Compound & Symmetry & System & Functional & Result & measured \\
\hline
LaAgTe2 & P212121, #19 & - & PBEsol & E_form -0.95 eV per atom & - \\
CdAu2Ag6Zn3 & C2/m, #12 & - & PET-OMat-S (machine-learned potential) & transverse wave speed c_T in a polycrystalline solid 1.401 km/s; θ_D from elastic constants 182.2 K & - \\
ZrCuSn & P-6m2, #187 & - & HSE06 & DOS near E_F (about ±0.2 eV) 0.345 states/eV per atom & - \\
rock salt SrO & - & -2.4% uniaxial strain along [111] & r2SCAN & frequency of the lowest Γ-point optical mode (negative values denote imaginary frequencies) 217.7 cm^-1; orientationally averaged electronic relative permittivity ε_r,∞ 3.525; mean long-wavelength refractive index 1.877; signed birefringence (n_ε − n_ω) -0.011 & unstrained SrO (Fm-3m): electronic permittivity 3.46, refractive index 1.87 (average index) \\
Zr6Al2GaC3 & C2/m & -3% biaxial strain in the (001) plane, other dimensions held & optB88-vdW & DOS near E_F (about ±0.4 eV) 0.440 states/eV per atom & - \\
ZrCu2Pb2 & I4/mmm & on the lattice of ZrCu2Ge2 & HSE06 & DOS near E_F (about ±0.2 eV) 0.282 states/eV per atom & - \\
SrTe & P63/mmc, #194 & +2.4% uniaxial strain along [11-20] & HSE06 & computed band gap E_g 2.54 eV & unstrained SrTe (Fm-3m): smallest direct gap 3.6 eV (optical spectroscopy) \\
CaScTiPt2 & I-4m2, #119 & - & PBEsol+DMFT & largest lasting magnetic moment of any d shell in the paramagnetic regime 0.294 μ_B; max. d-shell μ_inst 1.652 μ_B; quasiparticle mass enhancement 1.147 & - \\